Mn2IrCo2PdAl2 (No. 99)
functional: optPBE-vdW
magnetization M: 1.15 μB/atom

MnIr2Al3 (No. 123), biaxially strained by -2.4% in the (110) plane
functional: vdW-DF-cx
magnetization M: 0.25 μB/atom

rhombohedral BiFeO3 (R3c), +6.75% shear strain between [1-100] and [0001]
functional: GGA-PBEsol
magnetization M: 0.00 μB/atom
expt.: BiFeO3 (perovskite): saturation moment per atom = 0.01 μB (in a saturating field, 5 K, weak ferromagnetism of canted antiferromagnet, epitaxial film, SQUID magnetometry)

Fe3Al (No. 225)
functional: GGA-PBEsol
magnetization M: 1.45 μB/atom
expt.: saturation moment per atom = 1.3 μB

NbMn2Fe (No. 123), in the unit cell of NbRu2Fe
functional: r²SCAN
magnetization M: 1.92 μB/atom

LiCoCl3 (No. 36), FM ordering
functional: LDA
magnetization M: 0.60 μB/atom

Ru3Cu2Co2 (No. 12)
functional: WC
magnetization M: 0.36 μB/atom

NbMo3Se5Te3 (No. 156)
functional: BEEF-vdW
magnetization M: 0.05 μB/atom

ZrCrGe (I4/mmm), on the lattice of ZrVGe
functional: BEEF-vdW
magnetization M: 0.07 μB/atom

IrF4 (No. 43), biaxially strained by +0.5% in the (100) plane
functional: r²SCAN
magnetization M: 0.20 μB/atom

NiPt3 (No. 129)
functional: WC
magnetization M: 0.18 μB/atom

MnPb4 (Fmmm)
functional: GGA-PBEsol
remark: not the ground state
magnetization M: 0.00 μB/atom

Fe4CoIn2 (R-3m)
functional: WC
magnetization M: 1.43 μB/atom

Co3P2O8 (No. 2)
functional: LDA
magnetization M: 0.69 μB/atom

GdNaS2 (No. 166)
functional: HSE
magnetization M: 1.75 μB/atom
expt.: saturation moment per atom = 1.8 μB (powder, 0.5 K, SQUID magnetometry)

Nb3Co8Ag (No. 156), under 12 GPa
functional: GGA-PBEsol
magnetization M: 0.17 μB/atom

Ni6CoAl (P4/mmm)
functional: GGA-PBEsol
magnetization M: 0.48 μB/atom

MnPtPdCu (No. 216)
functional: TASK
remark: not the ground state
magnetization M: 1.16 μB/atom

Ba3FeTa2O9 (No. 164)
functional: r2SCAN+rVV10
magnetization M: 0.27 μB/atom

NbCoNiAl (No. 216), biaxially strained by -1.5% in the (001) plane
functional: revTPSS
magnetization M: 0.31 μB/atom

MnNi7 (No. 225)
functional: OFR2
magnetization M: 0.98 μB/atom

CsRbReO4 (No. 82)
functional: GGA-PBEsol
magnetization M: 0.14 μB/atom

Sc6IrCo5 (No. 65), ε = +4.5% along [001], all other strain components zero
functional: GGA-PBEsol
magnetization M: 0.06 μB/atom

TiNiFe2Ir2Al2 (No. 115)
functional: WC
remark: not the ground state
magnetization M: 0.36 μB/atom